Q: What does DFT-HSE06 give for Al<sub>4</sub>FeSc<sub>2</sub>Ge<sub>2</sub> (space group I4/mmm, tetragonal)?
A: The DOS within ~0.2 eV of E<sub>F</sub> is 0.336 states/eV per atom.

Measurements on unstrained FeCuS2 (chalcopyrite, tetragonal, I-42d) find an ordered moment of 3.85 μB (for Fe, powder neutron diffraction).
Q: What does WC give for FeCuS<sub>2</sub> (space group P-4m2, tetragonal) (lattice fixed to that of CuAlS<sub>2</sub>)?
A: The DOS within ~0.2 eV of E<sub>F</sub> is 1.077 states/eV per atom, the average band velocity magnitude at E<sub>F</sub> is 1.967 10⁵ m/s, the spin polarization near E<sub>F</sub> is -45.00 % and the maximum local spin moment is 3.323 μB.

Q: What does optB86b-vdW give for PtCoMnHf (space group Pmmm, orthorhombic) (-0.5% biaxial strain parallel to (001))?
A: The DOS within ~0.2 eV of E<sub>F</sub> is 0.639 states/eV per atom, the average band velocity magnitude at E<sub>F</sub> is 3.642 10⁵ m/s, the spin polarization near E<sub>F</sub> is -64.40 % and the maximum local spin moment is 3.037 μB.

Task: estimate the TM result for Ga<sub>3</sub>AlAg<sub>6</sub> (space group Cm, monoclinic) (remark: doubtful).
Answer: DOS within ~0.2 eV of E<sub>F</sub> 0.333 states/eV per atom

Task: estimate the r2SCAN+rVV10 result for Ir<sub>2</sub>BaBAs (space group I4mm, tetragonal) ([110]–[001] shear strain: +3.6%).
Answer: DOS within ~0.2 eV of E<sub>F</sub> 0.273 states/eV per atom

Task: estimate the HISS result for Al<sub>6</sub>ZnMgEu<sub>2</sub> (space group C222, orthorhombic) (+3% biaxial (100) strain at constant perpendicular cell length) (remark: doubtful).
Answer: DOS within ~0.2 eV of E<sub>F</sub> 0.200 states/eV per atom

Task: estimate the vdW-DF-C09 result for AgCu2LaBi2 (space group P-3m1).
Answer: DOS within ~0.2 eV of E<sub>F</sub> 0.112 states/eV per atom

Q: What does r2SCAN+rVV10 give for Ni<sub>6</sub>CoZr (space group P4/mmm, tetragonal)?
A: The DOS within ~0.2 eV of E<sub>F</sub> is 0.977 states/eV per atom, the spin polarization near E<sub>F</sub> is -75.36 % and the maximum local spin moment is 2.176 μB.

Task: estimate the DFT-PBEsol result for CoMo<sub>8</sub> (space group I4/mmm, tetragonal) (remark: doubtful: two programs disagree under PBEsol).
Answer: DOS within ~0.2 eV of E<sub>F</sub> 0.878 states/eV per atom and maximum local spin moment 1.540 μB

Task: estimate the HSE06+D3(BJ) result for NbS<sub>2</sub> (space group R-3m, rhombohedral) (-3% axial strain in the [11-20] direction).
Answer: DOS within ~0.2 eV of E<sub>F</sub> 0.435 states/eV per atom, average band velocity magnitude at E<sub>F</sub> 5.913 10⁵ m/s, energy relative to the unstrained structure 10.07 meV/atom and uniaxial tensile stress (negative in compression) -5.824 GPa

Q: What does DFT (LDA) give for PtTe (space group P6<sub>3</sub>/mmc, hexagonal)?
A: The DOS within ~0.2 eV of E<sub>F</sub> is 0.558 states/eV per atom and the average band velocity magnitude at E<sub>F</sub> is 6.578 10⁵ m/s.

Q: What does DFT-r2SCAN give for In<sub>2</sub>Ni<sub>3</sub>AgZr<sub>2</sub> (space group P-4m2, tetragonal) (+3% axial strain in the [001] direction)?
A: The DOS within ~0.2 eV of E<sub>F</sub> is 0.639 states/eV per atom, the energy relative to the unstrained structure is 2.766 meV/atom and the uniaxial tensile stress (negative in compression) is 1.965 GPa.

Task: estimate the DFT (LDA) result for PtP (space group R-3m, rhombohedral).
Answer: DOS within ~0.2 eV of E<sub>F</sub> 0.512 states/eV per atom and average band velocity magnitude at E<sub>F</sub> 6.395 10⁵ m/s

Q: What does PBEsol+SOC give for In<sub>3</sub>CuAu<sub>3</sub>Pd<sub>2</sub> (space group P-62m, hexagonal) (at 5 gigapascals)?
A: The DOS within ~0.2 eV of E<sub>F</sub> is 0.316 states/eV per atom.

Q: What does OFR2 give for MgSc2Ir (space group P4/mmm) (+0.5% biaxial strain in the (110) plane)?
A: The DOS within ~0.2 eV of E<sub>F</sub> is 0.573 states/eV per atom, the average band velocity magnitude at E<sub>F</sub> is 4.049 10⁵ m/s, the energy relative to the unstrained structure is 0.218 meV/atom and the average in-plane normal stress (+ tensile, − compressive) is 0.501 GPa.

Task: estimate the DFT-r2SCAN result for Nb7Mo (space group P4/mmm) (-0.75% biaxial strain in the (110) plane).
Answer: DOS within ~0.2 eV of E<sub>F</sub> 1.248 states/eV per atom, energy relative to the unstrained structure 1.158 meV/atom and average in-plane normal stress (+ tensile, − compressive) -1.212 GPa

When unstrained PdMn (P4/mmm) is measured, the ordered moment is 4.4 μB (for Mn, neutron diffraction).
Task: estimate the WC result for B2 PdMn (space group Pm-3m, cubic) (-3% biaxial strain parallel to (111)) (remark: not the ground state).
Answer: DOS within ~0.2 eV of E<sub>F</sub> 0.609 states/eV per atom, spin polarization near E<sub>F</sub> -56.16 %, maximum local spin moment 3.727 μB, energy relative to the unstrained structure 27.57 meV/atom and average in-plane normal stress (+ tensile, − compressive) -10.23 GPa

Task: estimate the DFT-PBEsol result for Ta<sub>5</sub>CN<sub>4</sub> (space group R-3m, rhombohedral) (remark: doubtful).
Answer: DOS within ~0.2 eV of E<sub>F</sub> 0.411 states/eV per atom

Task: estimate the DFT-PBEsol result for Ga<sub>4</sub>LaCa (space group F-43m, cubic) (lattice fixed to that of CaLaAl<sub>4</sub>).
Answer: DOS within ~0.2 eV of E<sub>F</sub> 0.574 states/eV per atom

Q: What does DFT-HSE06 give for Cu<sub>2</sub>SrO<sub>3</sub> (space group Cmmm, orthorhombic) (+3% axial strain along [001] at fixed cross-section)?
A: The DOS within ~0.2 eV of E<sub>F</sub> is 0.193 states/eV per atom.

Q: What does DFT (LDA) give for Zn<sub>5</sub>AgIr<sub>2</sub> (space group I4/mmm, tetragonal)?
A: The DOS within ~0.2 eV of E<sub>F</sub> is 0.391 states/eV per atom.

Task: estimate the DFT-PBEsol result for Co<sub>2</sub>WHf<sub>3</sub>Ge<sub>3</sub> (space group Amm2, orthorhombic).
Answer: DOS within ~0.2 eV of E<sub>F</sub> 0.536 states/eV per atom

Task: estimate the DFT-HSE06 result for RuWPtAl (space group F-43m).
Answer: DOS within ~0.2 eV of E<sub>F</sub> 0.739 states/eV per atom and average band velocity magnitude at E<sub>F</sub> 3.206 10⁵ m/s

Q: What does BEEF-vdW give for Mn3CoGa4 (space group P4/mmm) (+2% biaxial strain in the (110) plane)?
A: The DOS within ~0.2 eV of E<sub>F</sub> is 0.444 states/eV per atom, the spin polarization near E<sub>F</sub> is -19.45 % and the maximum local spin moment is 2.533 μB.